How well do first-principles methods describe Os(NH3)4(NO)Cl3 (I4mm)?

### Volume
| source | value | notes |
|---|---|---|
| r2SCAN+rVV10 | 10.19 Å³/atom | calculated |
| lab | 10.47 Å³/atom | diffraction |